According to AM05, WSiC₂ (space group P3m1) has a near-Fermi-level density of states (DOS, window half-width ≈ 0.2 eV) of 0.387 states/eV per atom.
According to CHGNet 0.3.0 (machine-learned potential), TiPtAl2 (space group Fm-3m) (at 4.5 GPa) has a volume per atom of 14.5 Å^3/atom.
At the PET-OMAD-S (machine-learned potential) level, ordered Hf₀.₄Zr₀.₆Se₂ (space group C2/m) (+1.5% uniaxial strain along [010], other dimensions held) shows an energy difference ΔE with respect to the unstrained lattice of 2.927 meV/atom and a uniaxial stress σ (positive in tension) of 2.917 GPa.
According to PET-OMat-S (machine-learned potential), Fe₄Ni (space group I4/mmm) has a lowest ω_opt(Γ) (< 0 if imaginary) of 88.79 cm-1.
According to TPSS, ScTlS₂ (space group P6₃/mmc) (+1.2% biaxial strain in the (10-10) plane) has a volume per atom of 23.5 Å^3/atom.
At the LDA level, WSiGe2 (space group P-4m2) shows a formation energy from the elements of 0.94 eV atom⁻¹.
According to PBEsol, a two-dimensional (2D) nanosheet of CdCl₂ has an E_vac − E_VBM of 7.93 eV.
According to HSE06@PBE, Li₆Hf₂O₇ (space group C2/c) (-3% biaxial strain in the (001) plane) has a calculated electronic band gap of 5.97 eV.
At the PBEsol level, NaCl-type KI shows a volume per atom of 43.0 Å^3/atom. When it is measured, the volume is 43.78 Å³/atom (diffraction).
According to PBEsol, FePt₂Ni₅ (space group P4/mmm) (+1.5% biaxial strain in the (001) plane) has a magnetization M of 0.83 μB/atom.
According to HSE06, ordered Ga₀.₅Al₀.₅P₀.₅Sb₀.₅ (space group Pmm2) (remark: doubtful: the step to a band edge, which was taken from another method's bands, may not hold here) has a calculated electronic band gap of 1.00 eV.
At the PBE level, ordered Si₀.₅Sn₀.₅ (space group P6₃mc) (+2% uniaxial strain along [1-100], other dimensions held) shows an energy difference ΔE with respect to the unstrained lattice of 3.694 meV/atom and a uniaxial stress σ (positive in tension) of 2.009 GPa.
At the PBE+U level, Gd₂GaAl₂ (space group Fdd2) shows a highest spin moment of any atom of 7.050 μB.
At the PBE level, TaVSe₂Te₂ (space group P6̄m2) (on the lattice of TaNbSe2Te2) shows a near-Fermi-level density of states (DOS, window half-width ≈ 0.2 eV) of 0.917 states/eV per atom, a near-E_F spin polarization of -19.64 % and a highest spin moment of any atom of 0.799 μB.
At the PBE level, MnZnPI (space group Cm) (+0.75% biaxial strain in the (010) plane) shows a near-Fermi-level density of states (DOS, window half-width ≈ 0.4 eV) of 0.170 states/eV per atom, a highest spin moment of any atom of 3.915 μB, an energy difference ΔE with respect to the unstrained lattice of 0.337 meV/atom and an average in-plane stress (σ_xx + σ_yy)/2 (tensile > 0) of 0.352 GPa.
According to PBEsol, TlPbBr₃ (space group Pm3̄m) (on the lattice of KPbBr3) has a compression modulus of 21 GPa.
According to PBE, Pd (space group Fm-3m) has a compression modulus of 168 GPa. Measurements on Pd (Fm-3m) find a bulk modulus of 180.8 GPa (298 K, isothermal).
At the PET-OMat-S (machine-learned potential) level, AuCo₃Sn₄ (space group C2/m) shows a formation energy from the elements of -0.07 eV atom⁻¹.
At the PW91 level, Ag₄PdNiSn₂ (space group P4̄m2) shows a calculated electronic band gap of 0.00 eV.
According to PBEsol, CdZnGeO₄ (space group Imma) has a formation energy from the elements of -1.49 eV atom⁻¹.
At the HSE06@PBE level, HfGeSi₂O₈ (space group Imm2) (-1% biaxial strain in the (001) plane) shows a calculated direct band gap of 4.633 eV.
According to PBE, HfTiN2 (space group Pmmn) (+3.6% shear strain between [010] and [001]) has an average nearest-neighbor distance of 2.154 Å, a minimum first-shell coordination distance d_min of N of 2.119 Å and a longest N–neighbour distance in the first coordination sphere of 2.266 Å.
At the r²SCAN level, LaCo₃B₄O₁₂ (space group C2) shows a highest spin moment of any atom of 3.110 μB.
At the PBEsol level, Ba₂ZrPbO₆ (space group I4/m) shows a CBM effective mass of 0.37 m₀.